First-principles data

| Formula | Symmetry | Method | Result | experiment |
|---|---|---|---|---|
| tetragonal As2 Co1 O4 | P42/m, tetragonal | HSE | maximum absolute local magnetic moment on Co (atomic-sphere integration) 2.61 μB | - |
| trigonal Fe2 I8 Li1 Rb1 | P-3, trigonal | HSE | maximum absolute local magnetic moment on Fe (atomic-sphere integration) 3.88 μB; maximum absolute local magnetic moment on I (atomic-sphere integration) 0.13 μB | - |
| orthorhombic Fe1 Mn1 O8 P2 | Pmn21, orthorhombic | HSE | maximum absolute local magnetic moment on Fe (atomic-sphere integration) 4.00 μB; maximum absolute local magnetic moment on Mn (atomic-sphere integration) 3.29 μB | - |
| FeTi3Sb2(PO4)6 | R3 | HSE | maximum absolute local magnetic moment on Fe (atomic-sphere integration) 3.41 μB; maximum absolute local magnetic moment on Ti (atomic-sphere integration) 0.74 μB | - |
| NiTc2O8 | P-3m1 | HSE | maximum absolute local magnetic moment on Ni (atomic-sphere integration) 1.72 μB | - |
| BaSrYWO6 | P2 | HSE | maximum absolute local magnetic moment on W (atomic-sphere integration) 0.41 μB | - |
| orthorhombic Ba1 Cr10 O15 | Cmce, orthorhombic | HSE | maximum absolute local magnetic moment on Cr (atomic-sphere integration) 2.80 μB | - |
| monoclinic Fe1 O12 P4 | P21, monoclinic | HSE | maximum absolute local magnetic moment on Fe (atomic-sphere integration) 4.10 μB; maximum absolute local magnetic moment on O (atomic-sphere integration) 0.43 μB | - |
| monoclinic Ba2 Cl6 Mn1 | P21/c, monoclinic | HSE | maximum absolute local magnetic moment on Mn (atomic-sphere integration) 4.46 μB | - |
| Li3PtO4 | P2/c | HSE | maximum absolute local magnetic moment on Pt (atomic-sphere integration) 0.34 μB; maximum absolute local magnetic moment on O (atomic-sphere integration) 0.20 μB | - |
| G-cerium pyrosilicate | - | HSE | maximum absolute local magnetic moment on Ce (atomic-sphere integration) 0.94 μB | - |
| rhombohedral Cl8 Co2 Rb1 Sn1 | R-3, rhombohedral | HSE | maximum absolute local magnetic moment on Co (atomic-sphere integration) 2.54 μB; maximum absolute local magnetic moment on Sn (atomic-sphere integration) 0.25 μB | - |
| MnInO3 | P21/m | HSE | maximum absolute local magnetic moment on Mn (atomic-sphere integration) 3.19 μB | MnInO3 (hexagonal manganite, P63cm): ordered moment = 3.25 μB (for Mn, 1.5 K, neutron powder diffraction) |
| LiTlCe2Br8 | P2/m | HSE | maximum absolute local magnetic moment on Ce (atomic-sphere integration) 0.99 μB | - |
| tetragonal Mo1 N4 Rb2 W1 | I-4, tetragonal | HSE | maximum absolute local magnetic moment on Mo (atomic-sphere integration) 0.14 μB | - |
| LaAg2F6 | C2/m | HSE | maximum absolute local magnetic moment on Ag (atomic-sphere integration) 0.33 μB | - |